Calculated properties

InAlO3 [R3m] (at 3 GPa) was studied in MN12-SX, where its computed minimum direct band gap equals 3.788 eV.
Within DFT-r2SCAN, K2AgTlI4 [P2/m] is found to have an atomic volume of 40.5 Å3/atom.
When AlAs (zincblende, F-43m) is measured, the smallest direct gap is 2.95 eV (300 K). AlAs [P4_2/mnm] was studied in rSCAN, where its computed minimum direct band gap equals 1.961 eV.
Hf3STe2Se3 [P1] was studied in optB88-vdW (remark: doubtful: it includes the strain energy of another functional's geometry), where its formation energy referenced to the R3 phases of Hf3SSe5 and Hf3STe5 equals 6.652 meV atom⁻¹.
Nb2VIr [Ama2] was studied in DFT-PBEsol, where its ΔHf equals -0.41 eV atom⁻¹.
Within r2SCAN+D3(BJ), As4S7 [P-1] is found to have a ΔHf of -0.03 eV atom⁻¹.
K2IBr3 [C2/m] was studied in mBEEF, where its CBM effective mass equals 1.20 mₑ.
RbBrF [I4/mmm] (on the lattice of RbIF) was studied in DFT-PBEsol (remark: without LO-TO splitting), where its ω_max(Γ) equals 256 1/cm.
zinc-blende SiGe (+2.4% uniaxial strain along [001]) was studied in DFT-HSE06, where its computed minimum direct band gap equals 2.272 eV, its E_strained − E_unstrained equals 4.720 meV atom⁻¹ and its uniaxial stress σ (positive in tension) equals 2.990 GPa.
Experiment gives Al0.5In0.5N (alloy, wurtzite, P63mc) an optical gap of 2.56 eV (film, sputtered on sapphire, degenerate n-type 10^20-10^21 cm-3, Burstein-Moss shifted). InAlN2 [P-4m2] was studied in GW (G0W0@PBE), where its computed minimum direct band gap equals 2.095 eV.
Within r2SCAN+SOC, ScTiP2 [R-3m] is found to have a DOS within ~0.2 eV of EF of 0.512 states/eV per atom and a Fermi velocity averaged over the Fermi surface of 4.380 10⁵ m/s.
Within r2SCAN+SOC, Ga4BP4Sb [R3m] (at 12 GPa) is found to have a DOS within ~0.2 eV of EF of 0.107 states/eV per atom.
As measured, MgZnO2 (alloy, P63mc) has a band gap of 4.5 eV (film). Within DFT-PBEsol, MgZnO2 [P4/mmm] (+3% uniaxial strain along [110]) is found to have a computed energy band gap of 1.36 eV.
LiSnN [P6_3mc] (on the lattice of LiGeN) was studied in DFT-HSE06, where its computed energy band gap equals 0.82 eV.
Zn3Ga [I4/mmm] was studied in DFT-PBEsol (remark: without LO-TO splitting), where its ω_max(Γ) equals 174 1/cm.
Within M08-SO, GaAl4As4P [I-4m2] is found to have a computed energy band gap of 3.70 eV.